Compound; Symmetry; System; observed; Theory; Remark; Result
orthorhombic Ni2Ge3Si; Aem2, #39; P = 1.5 GPa; -; r2SCAN; -; "lattice parameter a 5.637 Å; length of lattice vector b 10.71 Å; unit cell dimension c 5.635 Å; crystal density 7.096 g/cm³; average nearest-neighbour interatomic distance 2.428 Å; shortest Ge–X distance (X in the first shell) 2.431 Å"
orthorhombic Hf5ZrMnMg5 intermetallic; Imm2, #44; -; -; r2SCAN; -; density of electronic states g(E) within roughly 0.4 eV on either side of the Fermi level 0.603 states/eV per atom
tetragonal TiGeO4; I-4, #82; using the SiGeO4 cell parameters; -; SCAN0; -; calculated band gap Eg 7.32 eV
hexagonal Pd3Co intermetallic; P6_3/mmc, #194; +1.5% biaxial strain parallel to (0001); -; MACE-MPA-0 (machine-learned potential); -; "strain energy 5.483 meV atom⁻¹; average in-plane normal stress (+ tensile, − compressive) 3.859 GPa"
hexagonal titanium niobium sulfide (Ti7NbS8); P-6m2, #187; -; -; r2SCAN; -; formation energy from the elements -1.60 eV/atom
inverse Heusler Fe2CoSi; F-43m, #216; +2% biaxial strain parallel to (001); -; r2SCAN; -; "density of electronic states g(E) within roughly 0.2 eV on either side of the Fermi level 0.533 states/eV per atom; average vF 4.018 10⁵ m/s; spin polarization around the Fermi energy -14.80 %; maximum site-projected spin moment 2.837 μB; atomic orbital magnetic moment (most magnetic element) 0.028 μB; strain energy 6.820 meV atom⁻¹"
AgAlSe2; P42/m; -; -; r2SCAN; -; bulk modulus K 11 GPa
Zn4STe3; P-43m; -; -; r2SCAN; doubtful; electron effective mass 0.26 m0
1T-Li2NiO2; -; parallel spin alignment; Li2NiO2 (Immm): volume 9.39 Å³/atom (diffraction); PBEsol+U; -; atomic volume 8.2 Å³/atom
Cd5Ir6Al; Immm; -; -; PBEsol; -; bulk modulus K 190 GPa
NaFeH3; P63/mmc; spins up-down-up-down; -; r2SCAN; doubtful: the result may have an error that comes from the set-up or the analysis; maximum site-projected spin moment 0.018 μB
monoclinic Hf4PdPtNi2Si4; Pm, #6; -; -; HSE06; -; "calculated direct band gap 0.971 eV; directional harmonic mean hole mass ⟨1/mh*⟩⁻¹ 0.541 m0"